{"compound": "rhombohedral ordered Cd0.4Hg0.2Zn0.4S", "space_group": "R3m", "method": "GAM", "formation energy [eV per atom]": -0.4}
{"compound": "orthorhombic BaYAgSTe2", "space_group": "Cmcm", "method": "PET-OMAD-S (machine-learned potential)", "V/N [Å³ per atom]": 28}
{"compound": "trigonal Ta2TiWC2", "space_group": "P3m1", "method": "r²SCAN", "remark": "doubtful", "electron-phonon resistivity at 300 K [μΩ-cm]": 46}
{"compound": "BaPbMo2O8", "space_group": "I-4", "method": "r²SCAN", "formation energy [eV per atom]": -2.4}
{"compound": "orthorhombic MgCd2S3", "space_group": "Immm", "method": "MN12-SX", "theoretical minimum direct band gap [eV]": 1.995}
{"compound": "trigonal Sc3C2", "space_group": "P-3m1", "method": "r²SCAN", "density of states N(E) averaged over approximately E_F ± 0.2 eV [states/eV per atom]": 0.329, "directionally averaged bare plasma frequency [eV]": 1.946, "in-plane Drude plasma frequency [eV]": 2.372, "direction-averaged ρλ [10⁻¹⁶ Ω m²]": 37.28, "resistivity–mean free path product in the basal plane [10⁻¹⁶ Ω m²]": 25.13}
{"compound": "tetragonal Zn2AsBr", "space_group": "P-4m2", "method": "DD-RSH-CAM", "theoretical minimum direct band gap [eV]": 2.369}
{"compound": "Zr2Ta2Au", "space_group": "I4/mmm", "method": "PET-OMAD-S (machine-learned potential)", "Voigt–Reuss–Hill shear modulus [GPa]": 45.61, "VRH-averaged elastic modulus E [GPa]": 123.4, "elastic modulus C11 [GPa]": 186.4, "elastic modulus C12 [GPa]": 120.6, "elastic modulus C13 [GPa]": 121.3, "elastic modulus C33 [GPa]": 165.6}
{"compound": "InGa4P2As3", "space_group": "R3m", "system": "-1.2% biaxial strain in the (0001) plane", "method": "r2SCANh", "theoretical energy gap [eV]": 1.7}
{"compound": "monoclinic MgVAsO2F8", "space_group": "Cm", "system": "using the MgNbVO2F8 cell parameters", "method": "PET-OMat-S+D3(BJ) (machine-learned potential)", "min. optical phonon freq. at Γ (imag. as negative) [cm⁻¹]": 60.10}
{"compound": "zinc-blende BP", "space_group": "F-43m", "method": "HSE", "theoretical minimum direct band gap [eV]": 4.339, "expt.": "BP (F-43m): smallest direct gap 4.25 eV (film, photo- and electroreflectance)"}
{"compound": "hexagonal ordered Na0.5Li0.5O", "space_group": "P-6m2", "method": "GGA-PBEsol", "largest normal-mode wavenumber at the simulation cell's Brillouin-zone center [cm⁻¹]": 739.2}
{"compound": "MnNi7", "space_group": "Fm-3m", "system": "-0.75% biaxial strain in the (001) plane", "method": "HSE", "remark": "doubtful: the cells may be in different spin or electronic states, so their differences needn't come from the stated change", "density of states N(E) averaged over approximately E_F ± 0.2 eV [states/eV per atom]": 0.407, "spin polarization near the Fermi level [%]": -39.51, "largest local spin magnetic moment μ_spin [Bohr magnetons]": 3.915, "E(ε) − E(0) [meV/atom]": 0.514, "mean in-plane normal stress in the tension-positive convention [GPa]": -0.769}
{"compound": "Hf2W3Mn", "space_group": "R-3m", "method": "r²SCAN", "formation energy [eV per atom]": -0.1}
{"compound": "tetragonal SiC", "space_group": "P4_2/mnm", "method": "HSE", "theoretical minimum direct band gap [eV]": 3.861, "expt.": "SiC (3C, F-43m): smallest direct gap 6.0 eV (298 K)"}
{"compound": "monoclinic ordered Cd0.25Mg0.75S0.5Te0.5", "space_group": "Pm", "method": "B1WC", "theoretical energy gap [eV]": 1.8}
{"compound": "tetragonal PbF4", "space_group": "I4/mmm", "system": "(001) plane strained biaxially by +0.5%", "method": "HSE06@PBE", "theoretical energy gap [eV]": 3.7}
{"compound": "triclinic CsHgBiBr3Cl3", "space_group": "P1", "method": "GGA-PBEsol", "remark": "doubtful: it relaxed to a cell whose proportions differ from the given one's by over 8%", "formation energy [eV per atom]": -1.1}
{"compound": "monoclinic TiF2Cl2", "space_group": "P2/c", "system": "P = 4.5 GPa", "method": "PBEsol+DMFT", "largest local d moment surviving at long times in the paramagnet [Bohr magnetons]": 0.000, "max. instantaneous d moment [Bohr magnetons]": 1.185}
{"compound": "orthorhombic ordered Hf0.25Zr0.5Ti0.25N", "space_group": "Pmmm", "method": "PBEsol+SOC", "theoretical energy gap [eV]": 0.0}
{"compound": "cubic Na2CdPb", "space_group": "F-43m", "method": "PET-OMAD-S (machine-learned potential)", "V/N [Å³ per atom]": 25, "expt.": "volume 25.22 Å³/atom (diffraction)"}
{"compound": "MgAu2AgAl2", "space_group": "P-3m1", "method": "AM05", "remark": "doubtful: it includes the strain energy of another functional's geometry", "formation energy [eV per atom]": -0.4}
{"compound": "monoclinic SrPb5S6", "space_group": "C2/m", "system": "P = 1.5 GPa", "method": "M08-SO", "theoretical energy gap [eV]": 3.3}
{"compound": "hexagonal Sc2TiO", "space_group": "P6_3/mmc", "method": "DFT-LDA", "theoretical energy gap [eV]": 0.0}
{"compound": "AlB2-type MgB2", "space_group": "P6/mmm", "system": "+4.5% shear strain between [1-100] and [11-20]", "method": "r2SCAN+rVV10", "density of states N(E) averaged over approximately E_F ± 0.2 eV [states/eV per atom]": 0.214, "average band velocity magnitude at E_F [10⁵ m/s]": 8.800, "E(ε) − E(0) [meV/atom]": 11.38, "shear stress [GPa]": 8.462}
{"compound": "rhombohedral Cd2Zn5O7", "space_group": "R3m", "method": "GGA-PBEsol", "V/N [Å³ per atom]": 13}
{"compound": "rhombohedral ordered Cd0.4Mg0.6S0.4Te0.6", "space_group": "R3m", "system": "(0001) plane strained biaxially by +2%", "method": "HSE", "theoretical minimum direct band gap [eV]": 1.563, "E(ε) − E(0) [meV/atom]": 5.638, "mean in-plane normal stress in the tension-positive convention [GPa]": 1.475}
{"compound": "trigonal Ga2Al4N5P", "space_group": "P3m1", "system": "(11-20) plane strained biaxially by +0.75%", "method": "AM05", "density of states N(E) averaged over approximately E_F ± 0.4 eV [states/eV per atom]": 0.071}
{"compound": "tetragonal Zr2FeZn", "space_group": "P4/mmm", "method": "PBEsol+SOC", "magnetic moment [μ_B/atom]": 0.1}
{"compound": "Li2Ga2S3Se", "space_group": "C2", "method": "GGA-PBEsol", "hole conductivity effective mass (directional harmonic mean) [m0]": 0.551, "Voigt–Reuss–Hill shear modulus [GPa]": 20.47, "VRH-averaged elastic modulus E [GPa]": 53.26, "polycrystalline Poisson's ratio ν (Hill average)": 0.301, "longitudinal wave speed c_L in a polycrystal [km/s]": 4.648}
{"compound": "hexagonal ordered Hf2CSi0.5Sn0.5", "space_group": "P-6m2", "method": "PET-OMAD-S (machine-learned potential)", "V/N [Å³ per atom]": 16}
{"compound": "cubic Be4Se3O", "space_group": "P-43m", "system": "ε_[110] = -2%, uniaxial", "method": "GFN1-xTB (tight binding)", "V/N [Å³ per atom]": 15}